Calculated properties

Sc2AlGaO6 in Cm, at 4 GPa | DFT-PBEsol | lattice parameter along the a axis 11.59 angstrom | b lattice parameter 3.027 angstrom | c lattice constant 6.328 angstrom | crystal density 4.413 g/cm3 | average nearest-neighbor distance 1.909 angstrom | minimum first-shell distance around Sc 1.935 angstrom
YInGa2N4 in I-4, tetragonal | DFT-PBEsol | reciprocal of the direction-averaged inverse hole effective mass 1.269 m₀
FePt2Ni in P4/mmm, tetragonal, 3 GPa | SevenNet-l3i5 (machine-learned potential) | volume 13.6 Å^3/atom
L12 Fe3Al | DFT-PBEsol | net spin moment 1.68 μ_B/atom; vs experiment: Fe3Al (Fm-3m): saturation moment per atom = 1.3 μB
Ge2Sc2Te5 in P-3m1, trigonal, (0001)-plane biaxial strain: +2.4%, cell clamped out of plane | HSEsol | computed E_g^dir 1.189 eV
SrGdCu10 in P6/mmm, hexagonal | SevenNet-0 (machine-learned potential) | softest optical mode frequency at q = 0 (negative if unstable) 54.30 1/cm
MgY2H8, atomically thin sheet | PET-OMat-S (machine-learned potential) (remark: without LO-TO splitting) | highest phonon wavenumber at q = 0 (without LO–TO splitting) 1739 1/cm
Cr7AgO12 in Im-3, cubic | PBE+U | volume 10.4 Å^3/atom
Al4PN3 in P-43m | B3LYP (remark: doubtful: the step to a band edge, which was taken from another method's bands, may not hold here) | computed E_g^dir 1.312 eV
KBiO3 in Pm-3m, on the lattice of KNbO3 | DFT-PBEsol | isotropic aggregate V_S 3.700 km s⁻¹ | Debye temperature from elastic constants 526.5 K
orthorhombic As | PBE+D3(BJ) | volume 21.7 Å^3/atom; vs experiment: volume = 22.13 Å³/atom (diffraction)
Ag3SBr in R3, rhombohedral | PET-OMAD-S (machine-learned potential) | volume 21.2 Å^3/atom
CaZrO3 in P4mm, tetragonal, using the PbZrO3 cell parameters | DFT-PBEsol | average nearest-neighbor distance 2.107 angstrom | average Ca-site bond length (4 nearest neighbors) 2.419 angstrom
Cr2WMoN4 in P3m1, trigonal, (0001) biaxial strain, ε = +2.4% | DFT-PBE | lattice parameter along the a axis 2.847 angstrom | c lattice constant 21.63 angstrom | crystal density 9.619 g/cm3 | average nearest-neighbor distance 2.107 angstrom | minimum first-shell distance around N 2.059 angstrom | maximum first-shell N–neighbour separation r_max 2.218 angstrom
SnSi5C6 in P3m1, trigonal, (10-10) biaxial strain, ε = -2.4% | MACE-MPA-0 (machine-learned potential) | volume 11.0 Å^3/atom
Ga2B2AsSb3 in Pm, monoclinic | rev-vdW-DF2 | volume 22.9 Å^3/atom
Zr2PtSe6, atomically thin sheet, using the HfZr2Se6 cell parameters | DFT (LDA) | computed E_g^dir 1.053 eV
HgSiCSe, sheet, +3% biaxial strain in its plane | DFT-PBE | average nearest-neighbor distance 2.111 angstrom | separation of the outermost nuclei along the surface normal 3.216 angstrom | minimum first-shell distance around Hg 2.303 angstrom | maximum first-shell Hg–neighbour separation r_max 2.303 angstrom
KBr in Pm-3m | PBE+D3(BJ) | volume 30.8 Å^3/atom; vs experiment: KBr (Fm-3m): volume = 35.94 Å³/atom (diffraction)
alpha-quartz GeO2 in P3221, -0.75% uniaxial strain along [1-100] | DFT-PBEsol | volume 13.6 Å^3/atom; vs experiment: unstrained GeO2 (P3221): volume = 13.53 Å³/atom (diffraction)
RhCoPt2 in C2/m | DFT-PBEsol | volume 13.7 Å^3/atom
Li3RuNi3O8 in R-3m, rhombohedral | DFT-PBE | formation energy from the elements -1.19 eV/atom
BaSrZr2O6 in Pmm2, orthorhombic, (001)-plane biaxial strain: +1.5%, cell clamped out of plane | LAK | computed E_g^dir 4.137 eV
lonsdaleite (C) in P63/mmc, -4.5% biaxial strain in the (10-10) plane | DFT-PBE | c lattice constant 3.992 angstrom | crystal density 3.812 g/cm3 | average nearest-neighbor distance 1.494 angstrom | minimum first-shell distance around C 1.494 angstrom | maximum first-shell C–neighbour separation r_max 1.532 angstrom | relative change in the (10-10) interplanar spacing 0.487 %; vs experiment: unstrained C (P63/mmc): a = 2.49, c = 4.144 Å (diffraction); unstrained C (hexagonal diamond (lonsdaleite, 2H), P63/mmc): density = 3.52 g/cm³ (theoretical density from lattice constants)